Computed values

Within SevenNet-l3i5 (machine-learned potential), Cs4RhO4 (C2/m) is found to have a formation energy of -1.09 eV/atom.

double perovskite Sr2IrCuO6 was studied in PBEsol (remark: not the ground state), where its formation energy equals -1.66 eV/atom.

Ti6SnPb (F4132) was studied in LDA (remark: doubtful: it includes the strain energy of another functional's geometry), where its formation energy equals -0.24 eV/atom.

Ni2CuTeS5 (Cm) was studied in HSE06+D3(BJ), where its formation energy equals -0.22 eV/atom.

ordered InAs0.25Sb0.75 (I-42m) was studied in PBEsol, where its formation energy equals -0.10 eV/atom.

Within r2SCAN, MoWRu6Ge8 (R3) is found to have a formation energy of -0.16 eV/atom.

Hf3Ti3Ni4Zn2 (I4/mmm) was studied in PBEsol, where its formation energy equals -0.31 eV/atom.

Within r²SCAN+D3(BJ), Zr3Se (I-4) is found to have a formation energy of -0.83 eV/atom.

Within r2SCAN, Ca4Cd2AsPSb2 (Cm) is found to have a formation energy of -1.02 eV/atom.

VMoO5 (Cm) was studied in BLYP (remark: doubtful: it includes the strain energy of another functional's geometry), where its formation energy equals -2.23 eV/atom.

PdPtCuAl (Fmmm) was studied in optB88-vdW, where its formation energy equals -0.66 eV/atom.

Within SevenNet-0 (machine-learned potential), Cd4ZnSe2S2Te (C2) is found to have a formation energy of -0.61 eV/atom.

RbCuCl3 (I4/mcm) was studied in PBEsol+D3(BJ) (remark: doubtful: it includes the strain energy of another functional's geometry), where its formation energy equals -1.26 eV/atom.

Within r2SCAN, ordered Cd0.5Zn0.5O (Pna21) is found to have a formation energy of -1.40 eV/atom.

Within r2SCAN, Ti4Ta2MoWAl16 (Pm) is found to have a formation energy of -0.33 eV/atom.

Within MS-B86bl, Cs3RbNa2As2 (P3m1) (remark: doubtful: it includes the strain energy of another functional's geometry) is found to have a formation energy of -0.29 eV/atom.

TiAl (R-3m) was studied in LDA (remark: doubtful: it includes the strain energy of another functional's geometry), where its formation energy equals -0.09 eV/atom. Experimentally, TiAl (P4/mmm) has a formation enthalpy of -72.81 kJ/mol.

Ta3V2C5 (C2/m) was studied in PET-OMAD-S (machine-learned potential), where its formation energy equals -0.60 eV/atom.

Within HSE06, LaAu2ZnGa (I-4m2) (remark: doubtful: it includes the strain energy of another functional's geometry) is found to have a formation energy of -0.65 eV/atom.

Cd2ZnSeTe2 (I-4m2) was studied in PBEsol, where its formation energy equals -0.43 eV/atom.

Ca3Mg2NbO6 (C2) was studied in SevenNet-0 (machine-learned potential), where its formation energy equals -2.46 eV/atom.

Within r2SCAN, YNbO4 (I41/amd) is found to have a formation energy of -3.40 eV/atom.

Within PBEsol, In2Ga3As3Sb2 (Imm2) is found to have a formation energy of -0.16 eV/atom.

GaAlTe3 (Cc) was studied in LAK (remark: doubtful: it includes the strain energy of another functional's geometry), where its formation energy equals -0.44 eV/atom.